Computed values

orthorhombic Hf₂ZrPd₄Ge₂Si₂ (#71) / HSE / volume 16.3 Å³/atom
trigonal nickel copper indium antimonide (Ni₅Cu₄In₂Sb) (#156) / GGA-PBEsol / volume 13.1 Å³/atom
tetragonal SrLiTeF (#129) / r²SCAN / volume 22.1 Å³/atom
orthorhombic barium silver zinc antimonide (BaAg₂ZnSb) (#44) / HISS / volume 25.4 Å³/atom
trigonal thorium copper arsenide (ThCu₂As₂) (#164) / GGA-PBEsol / volume 19.3 Å³/atom
chalcopyrite AgAlSe₂, (001) in-plane biaxial strain of -0.5% / r²SCAN / volume 24.5 Å³/atom; vs experiment: unstrained AgAlSe2 (I-42d): volume 23.83 Å³/atom (diffraction)
RbMoTeO6 (P-31c) / r²SCAN / volume 16.9 Å³/atom
stishovite (SiO₂) / GGA-PBEsol / volume 8.0 Å³/atom; vs experiment: volume 7.77 Å³/atom (300 K, diffraction)